DFT results

[DFT-PBEsol] ScInGa2O6 [P-3m1, No. 164]: computed band gap = 2.16 eV
[PBE0@PBE] wurtzite CdS, (10-10)-oriented surface, 7.2 Å thick film: computed band gap = 3.24 eV [measured: bulk CdS (greenockite, P63mc): band gap = 2.4 eV]
[LAK] β-Si3N4 [P63/m], (0001) surface, 4.4 Å film: computed band gap = 1.74 eV [measured: bulk Si3N4 (amorphous): band gap = 5.0 eV (stoichiometric)]
[BLYP] Hf3N4 [Fd-3m, No. 227]: computed band gap = 0.96 eV [measured: Hf3N4 (cubic Th3P4 type, I-43d): band gap = 1.8 eV (nearly direct; spectroscopy combined with theory, soft X-ray spectroscopy)]
[HSEsol] TiFeI6 [R3, No. 146] (remark: doubtful): computed band gap = 1.19 eV
[PBEsol+D3(BJ)] Mg3Cd3SeTe5 [Cm, No. 8]: computed band gap = 1.38 eV
[DFT (LDA)] RbScO2 [R-3m, No. 166], (11-20)-oriented surface, 9.6 Å thick film: computed band gap = 2.57 eV
[PBE0@PBE] GeSiO4 [Pmmm]: computed band gap = 5.29 eV
[DFT-HSE06] Sc2Ge2Se5 [P-3m1, No. 164]: computed band gap = 1.27 eV
[HSE06@PBE] TlGaSeTe [P4/mbm, No. 127], (100)-oriented surface, 8.5 Å thick film: computed band gap = 1.19 eV
[AM05] Ta4NbVC2N4 [P3m1]: computed band gap = 0.00 eV
[DFT-PBE] Fe4S2TeSe, sheet (remark: doubtful): computed band gap = 0.00 eV
[DFT-PBEsol] HfZrSn2S8 [C2/m, No. 12]: computed band gap = 0.34 eV
[HSE06@PBE] BiAlO3 [C2/m], (001) surface, 13.5 Å film: computed band gap = 2.81 eV
[DFT-r2SCAN] YIrC2 [Amm2, No. 38], (010)-oriented surface, 11.6 Å thick film: computed band gap = 0.00 eV
[WC] InGaAlAs3 [Imm2, No. 44], (010)-oriented surface, 6.2 Å thick film: computed band gap = 0.30 eV
[DFT-r2SCAN] CrReO4 [P-43m]: computed band gap = 0.24 eV
[PBE+D3] AgHg3Li12 [Pm-3m, No. 221]: computed band gap = 0.00 eV
[DFT-HSE06] rutile SnO2 [P42/mnm], (001) surface, 4.9 Å film: computed band gap = 1.83 eV [measured: SnO2 (P42/mnm): band gap = 3.6 eV (n-type)]
[DFT-r2SCAN] hcp Y [P63/mmc, No. 194], (11-20)-oriented surface, 7.2 Å thick film: computed band gap = 0.00 eV [measured: bulk Y (α, P63/mmc): band gap = 0 eV (a metal, no gap)]
[DFT-PBEsol] tetragonal WO3 [P4/ncc, No. 130], (100)-oriented surface, 5.3 Å thick film: computed band gap = 2.72 eV [measured: bulk WO3 (phase not stated): band gap = 2.8 eV (orthorhombic)]
[AM05] alpha-LiBi, (110)-oriented surface, 4.7 Å thick film: computed band gap = 0.00 eV [measured: bulk LiBi (P4/mmm): band gap = 0 eV (a metal, no gap)]
[HSE06@PBE] AgBiAsCl [R3m], sheet, 1 layer: computed band gap = 0.98 eV
[WC] HfZrTi2O8 [Pm]: computed band gap = 2.86 eV
[DFT-PBE] Al3BP4 [P-43m, No. 215]: computed band gap = 1.06 eV
[DFT-r2SCAN] hexagonal ReB2, (10-10)-oriented surface, 7.6 Å thick film: computed band gap = 0.00 eV
[DFT-HSE06] NiAs-type MgTe, (10-10)-oriented surface, 18.1 Å thick film: computed band gap = 1.80 eV [measured: bulk MgTe (phase not stated): band gap = 3.6 eV]
[HSE06@PBE] B2 KCl [Pm-3m, No. 221]: computed band gap = 6.09 eV [measured: KCl (rock salt, Fm-3m): band gap = 8.7 eV (mostly low-temperature values)]
[DFT-PBE] In3Ga2P2As3 [Imm2]: computed band gap = 0.16 eV
[DFT-PBEsol] MgCdS2 [P3m1, No. 156], (11-20)-oriented surface, 6.2 Å thick film: computed band gap = 2.72 eV
[r2SCAN+SOC] TiNbSi4 [F222], (110) surface, 8.3 Å film: computed band gap = 0.00 eV
[GW (G0W0 from PBE)] Ga3AsP2 [Cmc21]: computed band gap = 1.84 eV